Calculations on P substituting for O in CdIn2O4 (space group I41/amd) (1 in 16) with HSEsol (remark: doubtful) yield a total magnetization of the cell of 1.004 μB and a highest spin magnetic moment among all atomic sites of 0.323 μB.
With PBE, we obtain for orthorhombic ordered Ga0.4Al0.6P0.4As0.6 (100) (space group Imm2) (8.0 Å thin film) a mean nearest-neighbor separation of 2.390 Å, a z_max − z_min of the slab's atomic positions of 6.599 Å and a shortest interatomic contact of 2.342 Å.
Calculations on P substituting for Te (site 3 of 5) in As2Sb2SeTe5 (space group Cm) (1 in 15) with PBE yield a computed largest Eg near the Fermi energy of 0.362 eV and a computed E_LUMO − E_HOMO of 0.000 eV.
With r²SCAN, we obtain for trigonal ordered LiIn0.5Ga0.5O2 (space group P-3m1) (remark: doubtful: it includes the strain energy of another functional's geometry) an E_f of -1.83 eV per atom.
With LDA, we obtain for a magnesium substitutional on yttrium (Mg_Y) in M-yttrium orthotantalate (space group C2/c) (1 out of 4) a total magnetization of the cell of 0.923 μB and a highest spin magnetic moment among all atomic sites of 0.110 μB.
Calculations on monoclinic ordered GeS0.5Se0.5 (010) (space group Cm) (3.8 Å thin film) with RPBE yield an ionization potential (IP) of 4.85 eV. Experimentally, GeS0.5Se0.5 (alloy, Pnma) has an ionisation energy of 5.6 eV (XPS).
Calculations on D03-type AlV3 with PET-OMAD-S (machine-learned potential) yield an atomic volume of 13.4 Å^3/atom.
With HSE06@PBE, we obtain for spinel magnesium gallium oxide (space group Fd-3m) a computed energy band gap of 5.00 eV.
With vdW-DF-cx, we obtain for monoclinic ScInNb2S4Se4 (space group Cm) a near-Fermi-level density of states (DOS, window half-width ≈ 0.4 eV) of 0.260 states/eV per atom.
With HSE06@PBE, we obtain for Mg2Cd2HgTe3Se2 (space group C2) a computed energy band gap of 1.64 eV.
Calculations on MnP2O6 (space group P-31m) with LDA+U yield a magnetization M of 0.56 Bohr magnetons per atom.
Calculations on Pb substituting for In in InGaAlSb3 (space group P3m1) (under +1% of biaxial strain in the (0001) plane (on the ordered crystal's own axes), 1 in 4) with RPBE (remark: doubtful: it includes the strain energy of another functional's geometry) yield a substitution energy of 0.82 eV.
Calculations on a neutral arsenic antisite on the antimony site (As_Sb) (site 1 of 2) in monoclinic ordered GaP0.2As0.4Sb0.4 (space group Cm) (30-atom supercell, elemental reference states) with PBE+D3(BJ) (remark: doubtful: it includes the strain energy of another functional's geometry) yield an E_form of -0.60 eV.
Calculations on the neutral hydrogen interstitial (H_i) in willemite-II trisilicon tetranitride (supercell size: 28 atoms) with PBE yield a largest host-atom relaxation distance of 0.091 Å.
Calculations on monoclinic ordered BiSbS0.5Te1.5Se (space group Pm) with PET-OMAD-S+D3(BJ) (machine-learned potential) yield an atomic volume of 27.9 Å^3/atom.
With PBEsol, we obtain for Ta3Pb (space group Pm-3n) (remark: doubtful) a near-Fermi-level density of states (DOS, window half-width ≈ 0.4 eV) of 0.883 states/eV per atom.
Calculations on a cobalt substitutional on nickel (Co_Ni) (next to 8 Fe, 3 Ni and 1 Pt) in orthorhombic Fe5PtNi4 (space group Pmmm) (doped with 25% cobalt) with PBE yield a lattice parameter a of 2.591 Å, a cell length b of 3.565 Å, a cell length c of 12.91 Å, an average bond length at the dopant site (12 nearest neighbors) of 2.553 Å and a lattice volume change on a per-atom basis of 0.043 %.
With r²SCAN, we obtain for a neutral palladium monovacancy (V_Pd) (site 1 of 2) in orthorhombic Pt3PdSi2 (space group Amm2) (36-atom supercell, elemental reference states) (remark: doubtful: it includes the strain energy of another functional's geometry) an E_form of 0.89 eV.
With PBE, we obtain for orthorhombic ZrTaWMoAl12 (space group Pmm2) a near-Fermi-level density of states (DOS, window half-width ≈ 0.4 eV) of 0.313 states/eV per atom.
Calculations on the neutral hydrogen interstitial (H_i) in triclinic Ge7Si5 (space group P1) (24-atom simulation cell, Si-rich chemical potentials) with PBE+D2 (remark: doubtful: it includes the strain energy of another functional's geometry) yield an E_form of 1.23 eV.
With PET-MAD-S 1.6+D3(BJ) (machine-learned potential), we obtain for rhombohedral ordered Cs0.5K0.5Br (space group R-3m) (remark: without LO-TO splitting) a maximum zone-center phonon frequency (no LO-TO splitting) of 127 1/cm.
Calculations on cubic Ag2O (space group Pn-3m) with MACE-MPA-0 (machine-learned potential) yield a bulk modulus K of 61 GPa.
Calculations on the (010) surface of GeSi3O8 (space group Cmmm) (9.1 Å film) with SevenNet-0+D3(BJ) (machine-learned potential) yield a specific surface energy of 1.54 J m⁻².
Calculations on a sheet of Bi5SbSe9 with PBE+D3(BJ) (remark: doubtful) yield an ionization potential (IP) of 5.77 eV.